- trigonal barium indium aluminum germanide BaInAlGe₂ (P3m1, No. 156): MACE-MPA-0 (machine-learned potential) (remark: without LO-TO splitting) highest Γ-point phonon frequency 208 1/cm
- InSbTe3 (Cm): HISS (remark: doubtful) calculated bandgap energy 0.36 eV
- InP (P63/mmc), at 2 GPa: PBEsol density of states within about 0.2 eV of the Fermi energy 0.351 states/eV per atom, Fermi-surface average of vF 6.785 10⁵ m/s
- rhombohedral strontium lead tin oxide SrPbSn₂O₆ (R3, No. 146): MACE-MPA-0 (machine-learned potential) (remark: doubtful: the cell and its end members may not have kept one structure) E_mix (ref. PbSnO₃ and SrSnO₃, both R3̄) 8.096 meV per atom
- tetragonal Mg-Au-Zn compound Mg₃AuZn₂ (P4/mmm, No. 123): HSE06 calculated bandgap energy 0.00 eV
- La3SbBi2 (P-3m1): r²SCAN V/N 36.4 Å3/atom
- orthorhombic Be3 Cd1 S3 Se1 (Pmm2, No. 25): SevenNet-l3i5+D3(BJ) (machine-learned potential) V/N 17.0 Å3/atom
- rock-salt PbSe (Fm-3m), +3.6% shear strain between [001] and [110]: PBEsol lowest Γ-point phonon frequency excluding acoustic modes (imaginary reported as negative) 46.68 1/cm
- rock-salt BaTe (Fm3̄m, No. 225), +0.75% biaxial strain in the (001) plane: LDA V/N 40.8 Å3/atom; vs lab value: unstrained BaTe (Fm-3m): volume = 42.62 Å³/atom (diffraction)
- hexagonal tantalum nitride Ta₃N (P6̄m2, No. 187): HISS density of states within about 0.2 eV of the Fermi energy 0.659 states/eV per atom, Fermi-surface average of vF 4.075 10⁵ m/s
- tetragonal strontium aluminum silicide SrAl₃Si (I4mm, No. 107): PET-MAD-S 1.6 (machine-learned potential) elastic stiffness constant C44 41.51 GPa, Poisson's ratio (Voigt–Reuss–Hill average) 0.287, polycrystalline longitudinal sound velocity 5.767 km s⁻¹, isotropic aggregate VS 3.154 km s⁻¹, Debye temperature (elastic) 379.7 K
- BaLaCu2Ge2 (P4mm): LDA calculated bandgap energy 0.00 eV
- hexagonal N1 Se1 Ti1 Zr1 (P6̄m2, No. 187): HSE06 (remark: doubtful: it includes the strain energy of another functional's geometry) enthalpy of formation -1.52 eV/atom
- tetragonal Ba-Mg-La compound BaMg₃La₂ (P4/mmm, No. 123), -1.5% uniaxial strain along [110]: PBEsol density of states within about 0.2 eV of the Fermi energy 0.922 states/eV per atom, energy relative to the unstrained structure 0.949 meV per atom, uniaxial stress σ (positive in tension) -0.673 GPa
- tetragonal Mg-Y-Ag compound Mg₂Y₃Ag (P4/mmm, No. 123), on the lattice of Mg2Sc3Ag: HSE06 calculated bandgap energy 0.00 eV
- trigonal Ag-Cu-Al compound AgCuAl₄ (P3m1, No. 156): PET-OMAD-S (machine-learned potential) V/N 15.3 Å3/atom
- NbPt2 (Cmcm): SevenNet-0 (machine-learned potential) (remark: without LO-TO splitting) highest Γ-point phonon frequency 149 1/cm
- cubic K2 O6 Te1 Zr1 (Fm3̄m, No. 225): r2SCAN+D3(BJ) (remark: doubtful) reciprocal of the direction-averaged inverse hole effective mass 1.453 m_0
- monoclinic ordered Mg₂In₀.₅Ga₀.₅AsN₄ (Pm, No. 6): PBEsol bulk modulus 143 GPa
- tetragonal Mg-Pd compound Mg₅Pd (P4/mmm, No. 123): HSE06 density of states within about 0.2 eV of the Fermi energy 0.276 states/eV per atom
- tetragonal Ti-Mo-Ir compound Ti₄MoIr₃ (P4/mmm, No. 123): SevenNet-l3i5 (machine-learned potential) (remark: without LO-TO splitting) highest Γ-point phonon frequency 260 1/cm
- orthorhombic Mg4 N2 Se1 (Cmcm, No. 63): r²SCAN reciprocal of the direction-averaged inverse hole effective mass 0.567 m_0
- rhombohedral copper platinum oxide CuPtO₃ (R3̄, No. 148): TASK calculated bandgap energy 0.00 eV
- KRbLiVTe4 (I-4): r²SCAN mass per unit volume 3.786 g/cm³, average distance from each atom to its closest neighbor 2.824 Å, a 8.338 Å, cell length c 8.742 Å, ⟨dNN⟩ (Rb site, 4-fold coordination) 3.597 Å